First-principles data

According to r2SCAN meta-GGA, a neutral Ti vacancy in A15 Ti3Hg (32-atom cell, Ti-rich) (remark: doubtful: it includes the strain energy of another functional's geometry) has an E_form of 2.57 eV.
At the r2SCAN meta-GGA level, ordered AgBr0.75Cl0.25 (P-43m) shows a hole effective mass (harmonic mean over directions) of 0.708 m_0, a G_Hill of 1.99 GPa, a Young's modulus (Voigt–Reuss–Hill average) of 5.86 GPa, a largest normal-mode wavenumber at the simulation cell's Brillouin-zone center of 177.3 cm⁻¹, a mixing energy relative to AgBr and AgCl in the F-43m structure of 0.908 meV atom⁻¹ and a polycrystalline Poisson's ratio ν (Hill average) of 0.470.
According to vdW-DF-cx, the (001) surface of β-TaNO (P21/c) (10.1 Å film) (remark: doubtful: it includes the strain energy of another functional's geometry) has a γ_surf of 2.07 J m⁻².
At the TPSS level, titanium molybdenum telluride (TiMoTe4) (P-6m2) shows a density of states within about 0.4 eV of the Fermi energy of 0.403 states/eV per atom.
According to PET-OMAD-S (machine-learned potential), TaMoC2 (P-6m2) has an E_form of -0.28 eV/atom.
At the DFT (PBEsol) level, TaSi3C4 (P3m1) shows an E_form of -0.04 eV/atom.
At the DFT (PBEsol) level, the (100) facet of silver tin telluride (Ag2SnTe3) (Imm2) (4.6 Å film) shows a mean nearest-neighbour (NN) spacing of 2.682 angstrom, an extent of the slab's atomic coordinates along the surface normal of 2.979 angstrom and a minimum interatomic distance of 2.681 angstrom.
According to SevenNet-l3i5 (machine-learned potential), GaAs (gallium arsenide) has a volume per atom of 23.8 Å^3/atom. Measurements on GaAs (F-43m) find a volume of 22.59 Å³/atom (diffraction).
At the DFT (PBEsol) level, the (110) surface of PtHgSn (F-43m) (9.1 Å film) shows a mean nearest-neighbour (NN) spacing of 2.726 angstrom, an extent of the slab's atomic coordinates along the surface normal of 7.059 angstrom and a minimum interatomic distance of 2.690 angstrom.
According to DFT (PBEsol), the (100) facet of titanium chromium oxide (TiCrO4) (Pmn2_1) (4.4 Å film) has a γ_surf of 1.33 J m⁻².
According to rigid-ion Morse (force field), alpha-cristobalite silica has a B_0 of 17 GPa. When SiO2 (P41212) is measured, the bulk modulus is 16.4 GPa (Hill average of Brillouin-scattering elastic constants).
At the DFT (PBEsol) level, the ordered In0.5Ga0.5N (010) surface (Pmc2_1) (5.8 Å film) shows a VBM depth below vacuum of 5.27 eV.
According to HSE06 hybrid DFT, Pb substituting for In in a sheet of InGaSSe (1 in 9) (remark: doubtful: the step to a band edge, which was taken from another method's bands, may not hold here) has a theoretical gap between the highest occupied and lowest unoccupied levels of 0.400 eV.
According to SCAN, HfTiGeSi3 (C2) has a density of states within about 0.4 eV of the Fermi energy of 0.321 states/eV per atom.
According to r2SCAN meta-GGA, Si incorporated on the Ga sublattice (site 2 of 2) in scandium indium gallium nitride (Sc3InGa2N6) (Cm) (1 in 4) has a substitution energy E_sub of 0.37 eV.
According to DFT (PBE), a neutral Hg-on-Zn antisite defect (site 1 of 3) in ordered Hg0.25Zn0.75Te (P3m1) (32-atom cell) has an average nearest-neighbor outward relaxation at the defect site of 0.138 angstrom and a largest host-atom relaxation distance of 0.198 angstrom.